Calculated properties

AsI3Zn3 in Pm / r²SCAN / static εr: 9.1
Al2MgO4 spinel, +2.4% strain along the [111] axis, no transverse cell relaxation / r²SCAN / static εr: 8.3 [experimental value: unstrained Al2MgO4 (spinel, Fd-3m): static permittivity 8.4 (single crystal, 100 Hz to 100 kHz)]
IO6PtRb in P312 / PBEsol / static εr: 7.3
CsIO6Ti in P312, -3% biaxial (0001) strain at constant perpendicular cell length / r²SCAN / static εr: 9.0
SrN3Br in P21/m, on the lattice of SrN3Cl / r2SCAN+D3(BJ) / static εr: 7.2
sodium lutetium sulfide (NaLuS2) in R-3m, (0001) biaxial strain, ε = -1.5% / PBEsol / static εr: 13.0
zinc-blende OSr / PBEsol / static εr: 7.0 [experimental value: OSr (Fm-3m): static permittivity 13.3 (273 K, dielectric measurement at 2 MHz)]
B2CdO4 in Cccm / r²SCAN / static εr: 10.2
rubidium gallium fluoride (RbGaF3) in P-1 / PBEsol / static εr: 6.5
potassium sodium niobium oxide (KNaNb2O6) in R3m / r²SCAN (remark: doubtful: two programs disagree under PBEsol) / static εr: 51.8 [experimental value: KNaNb2O6 (alloy, Amm2): static permittivity 450 (300 K)]
yttrium scandium vanadium oxide (YScV2O8) in I-4 / PBEsol / static εr: 21.8
cesium rubidium copper phosphide (Cs3RbCu2P2) in Pm / r²SCAN (remark: doubtful) / static εr: 12.5